First-principles data

BaTiNiAs2(100) (I-4m2), 6.0 Å thick film by DFT (PBEsol) => largest local spin magnetic moment μ_spin 0.513 Bohr magnetons
NaVF4(001) (P21/c), 7.3 Å thick film by HISS => largest local spin magnetic moment μ_spin 1.615 Bohr magnetons
cubic GdNiSb by HLE16 (remark: doubtful) => largest local spin magnetic moment μ_spin 6.522 Bohr magnetons
Al4PAsSb2 (R3m), neutral Al-on-Sb antisite (site 2 of 2), 32-atom cell by DFT (PBEsol) => largest local spin magnetic moment μ_spin 0.003 Bohr magnetons
RbCrC2O6 (R-3) by PBEsol+SOC => largest local spin magnetic moment μ_spin 2.802 Bohr magnetons, magnitude of the largest atomic orbital magnetic moment 0.036 Bohr magnetons
TiSnS4 (P-3m1), Al substituting for Ti, 12.5% Al by r2SCAN+D3(BJ)-ATM => largest local spin magnetic moment μ_spin 0.103 Bohr magnetons
Ruddlesden–Popper Sr3Ti2O7 (I4/mmm), Mo substituting for Sr (12-fold site), 16.7% Mo by HSE06 hybrid DFT (remark: doubtful: two programs disagree under PBEsol) => largest local spin magnetic moment μ_spin 1.598 Bohr magnetons
monoclinic wolframite-type CuWO4 (P2/c) by r2SCAN meta-GGA (remark: not the ground state) => largest local spin magnetic moment μ_spin 0.707 Bohr magnetons [experiment: CuWO4 (P-1): ordered moment = 0.67 μB (for Cu)]
SrFe2ZrO6 (Pmn21), (110) surface, 8.8 Å film by HSE06 hybrid DFT (remark: not the ground state) => largest local spin magnetic moment μ_spin 4.053 Bohr magnetons
ZnVO3(001) (Pnma), 10.1 Å thick film by HSE06 hybrid DFT => largest local spin magnetic moment μ_spin 0.923 Bohr magnetons
Gd7RuI12 (R-3) by r2SCAN meta-GGA => largest local spin magnetic moment μ_spin 7.314 Bohr magnetons
K4MnCl6 (potassium hexachloromanganate(II)) (Im-3m) by r2SCAN+rVV10 => largest local spin magnetic moment μ_spin 4.567 Bohr magnetons
PrSF (P4/nmm) by PBEsol+SOC => largest local spin magnetic moment μ_spin 1.861 Bohr magnetons, magnitude of the largest atomic orbital magnetic moment 1.372 Bohr magnetons
CsUTiTe5 (Pmma) by HSE06 hybrid DFT => largest local spin magnetic moment μ_spin 2.097 Bohr magnetons
VTe3 (P21/m) by HSE06+D3(BJ) => largest local spin magnetic moment μ_spin 1.418 Bohr magnetons
ScZrRuCo (P4mm), (110) surface, 9.0 Å film by HSE06 hybrid DFT (remark: doubtful) => largest local spin magnetic moment μ_spin 1.643 Bohr magnetons